Benchmark for 1:2 ordered perovskite Ba3MgTa2O9

Lattice constant a. Calculations give 5.751 Å with PBEsol, 5.824 Å with PBE, 5.78 Å with optB86b-vdW, 5.773 Å with HSE06, 5.785 Å with rev-vdW-DF2, 5.916 Å with vdW-DF2, 5.695 Å with LDA, 5.773 Å with PBE0, 5.762 Å with r2SCAN+D3, 5.881 Å with RPBE, 5.866 Å with revPBE, 5.781 Å with r2SCAN, 5.782 Å with PBE+D3 and 5.787 Å with revPBE+D3. Experiment gives 5.782 Å (trigonal) and 5.774 Å (hexagonal perovskite, ceramic, 298 K).

Static dielectric constant. Calculations give 26.6 with HSEsol, 40.3 with revPBE, 26.1 with r2SCAN+rVV10, 30.6 with PBEsol, 42.9 with RPBE, 24.9 with HSE06+D3, 27.9 with r2SCAN, 28.7 with PBE0, 26.5 with r2SCAN+D3, 30.5 with revPBE+D3, 34.9 with PBE, 29 with HSE06, 32.9 with B3LYP and 28.2 with LDA. Measurements give 24 (ceramic, sintered at 1640 C), 25 (polycrystal, microwave permittivity), 25.2 (complex perovskite, ceramic, at microwave frequency, reverse microemulsion powder route) and 24.3 (complex perovskite, ceramic, at microwave frequency, sol-gel powder route).

Density. Calculations give 7.65 g/cm³ with r2SCANh, 7.61 g/cm³ with r2SCAN, 7.45 g/cm³ with PBE, 7.69 g/cm³ with r2SCAN+rVV10 and 7.642 g/cm³ with HSE06. In the lab it is 7.636 g/cm³ (1:2 ordered hexagonal perovskite, theoretical density from lattice parameters).

Volume. Calculations give 13.11 Å³/atom with LDA, 13.65 Å³/atom with HSE06, 13.32 Å³/atom with HSEsol, 13.49 Å³/atom with PBEsol, 13.59 Å³/atom with MS2, 14.68 Å³/atom with vdW-DF2, 13.7 Å³/atom with r2SCAN, 14.1 Å³/atom with rVV10, 14.22 Å³/atom with GAM, 14.01 Å³/atom with PBE, 13.65 Å³/atom with PBE0, 13.74 Å³/atom with rev-vdW-DF2, 13.54 Å³/atom with PET-OMAD-S (machine-learned potential) and 14.47 Å³/atom with BLYP. In the lab it is 13.65 Å³/atom (diffraction).

Lattice constant c. Calculations give 7.089 Å with r2SCANh, 7.205 Å with revPBE, 7.098 Å with vdW-DF3-opt2, 7.037 Å with HSEsol, 7.095 Å with PBE0, 7 Å with LDA, 7.103 Å with r2SCAN, 7.068 Å with PBEsol, 7.094 Å with HSE06, 7.027 Å with HSE06+D3, 7.231 Å with BLYP, 7.155 Å with PBE, 7.106 Å with PBE+D3 and 7.166 Å with B3LYP. In the lab it is 7.094 Å (diffraction), 7.095 Å (hexagonal perovskite, ceramic, 298 K) and 7.094 Å (hexagonal perovskite, B-site ordered, ceramic, powder XRD).